Simulation summary

With TPSS, we obtain for MnFe3 (No. 12) (+1.5% [100] uniaxial strain) a D(E) averaged from about 0.2 eV below to about 0.2 eV above EF of 1.636 states/eV per atom and a mean Fermi velocity ⟨vF⟩ of 2.916 10⁵ m/s. Calculations on hexagonal Mn3Ga with GGA-PBEsol (remark: not the ground state) yield a magnetic moment of 0.87 μB/atom. In the lab, Mn3Ga (P63/mmc) shows a saturation moment per atom of 0.015 μB (Ni3Sn type (D0_19), 0 K, from saturation magnetization). Calculations on ordered Ga0.2Al0.8P (No. 44) (+0.5% [010] uniaxial strain) with r²SCAN yield a hole eff. mass (directional harmonic avg.) of 0.336 mₑ. Calculations on ordered Cd0.5Hg0.5Se (No. 156) with HSE yield a theoretical smallest valence-to-conduction band gap at the same k-point of 0.560 eV. Calculations on BaSrZr2O6 (No. 25) (-0.5% [010] uniaxial strain) with GGA-PBEsol yield a mean atomic volume of 14.4 Å³ per atom. Calculations on Cr2Te3 (R-3) with PET-OMat-S (machine-learned potential) (remark: without LO-TO splitting) yield an ω_max(Γ) of 221 cm^-1. Calculations on Sr2HfSnO6 (No. 83) with MACE-MPA-0 (machine-learned potential) yield a mean atomic volume of 13.8 Å³ per atom. Calculations on IrV2NbO8 (C2/m) with vdW-DF-C09 yield a D(E) averaged from about 0.4 eV below to about 0.4 eV above EF of 0.384 states/eV per atom, a DOS spin polarization near EF of 61.38 % and a maximum local spin moment of 0.781 μB. With PET-OMat-S (machine-learned potential), we obtain for K2MoCl6 (No. 225) (biaxial ε∥ = +0.75%, (111) plane) a total energy per atom referenced to zero strain of 0.204 meV per atom and a direction-averaged in-plane stress σip (positive for tension) of 0.157 GPa. With GGA-PBE, we obtain for HfZr3S8 (P-4m2) (remark: doubtful) a ⟨ε∞⟩ of 13.34 and a zero-frequency electronic refractive index (directional average) of 3.653. Calculations on Ga2InN3 (P-3m1) (on the lattice of Sc2InN3) with LDA (remark: doubtful) yield a D(E) averaged from about 0.2 eV below to about 0.2 eV above EF of 0.080 states/eV per atom. Calculations on Ba2SrTi3O9 (No. 8) (biaxial ε∥ = +1%, (001) plane) with r²SCAN yield an a of 9.876 Å, a unit-cell parameter b of 5.683 Å, a unit cell dimension c of 6.869 Å, a theoretical density of 5.598 g cm⁻³, a mean nearest-neighbour (NN) spacing of 2.059 Å and a d_min(Sr–first shell) of 2.692 Å. With GGA-PBEsol, we obtain for ordered Hf0.5Zr0.5O2 (No. 59) (biaxial ε∥ = -1.5%, (001) plane) a mean atomic volume of 10.7 Å³ per atom. Calculations on Sc2GaAlO6 (P-6m2) with GGA-PBEsol yield an a of 3.257 Å, a unit cell dimension c of 11.62 Å, a theoretical density of 4.397 g cm⁻³ and a mean nearest-neighbour (NN) spacing of 1.939 Å. With SevenNet-0 (machine-learned potential), we obtain for wurtzite InN (No. 186) a Hill-averaged shear modulus GH of 47.87 GPa, a Hill-averaged Young's modulus of 126.0 GPa, an elastic stiffness coefficient c11 of 186.5 GPa, an elastic stiffness coefficient c12 of 91.40 GPa, an elastic stiffness coefficient c13 of 70.93 GPa and an elastic stiffness coefficient c33 of 186.2 GPa. In the lab, it shows a C12 of 104 GPa (298 K). In the lab, InN (P63mc) shows a C11 of 225 GPa (film, grazing-incidence inelastic x-ray scattering), a C13 of 108 GPa (film, grazing-incidence inelastic x-ray scattering) and a C33 of 265 GPa (film, grazing-incidence inelastic x-ray scattering). Calculations on Hf2ZrTiS8 (No. 10) (+4.5% [010] uniaxial strain) with r2SCAN+rVV10 yield a total energy per atom referenced to zero strain of 17.85 meV per atom and an applied uniaxial stress (σ > 0 for tension) of 5.668 GPa. With GGA-PBEsol, we obtain for CsBrF (I4/mmm) a lowest optical phonon frequency at Γ (imaginary shown as negative) of 35.38 cm^-1, a ⟨ε∞⟩ of 2.984, a zero-frequency electronic refractive index (directional average) of 1.727 and an optical anisotropy Δn (ne − no) of 0.437. Calculations on ordered Zn0.25Cd0.75Se (No. 121) (-0.8% [110] uniaxial strain) with PBE+D3(BJ) (remark: without LO-TO splitting) yield an ω_max(Γ) of 196 cm^-1. Calculations on Ru2FeSi (Fm-3m) with r²SCAN yield a mean atomic volume of 12.7 Å³ per atom. Calculations on SbAsP2 (No. 1) ([010], [100] shear strain component = +2.25%) with MACE-MPA-0+D3(BJ) (machine-learned potential) (remark: without LO-TO splitting) yield an ω_max(Γ) of 275 cm^-1. Calculations on HfSi2N4 (R3m) (-3% biaxial strain in the (11-20) plane) with GFN1-xTB (tight binding) yield an electron band mass of 2.47 mₑ. Calculations on TiRhCoAl (No. 99) with GGA-PBE yield a mean atomic volume of 13.4 Å³ per atom. With HSE, we obtain for CdHgTe2 (P3m1) (at 2 GPa) a theoretical smallest valence-to-conduction band gap at the same k-point of 0.500 eV. With MACE-MPA-0 (machine-learned potential), we obtain for NbMoCo2Si2 (No. 31) (remark: without LO-TO splitting) an ω_max(Γ) of 403 cm^-1.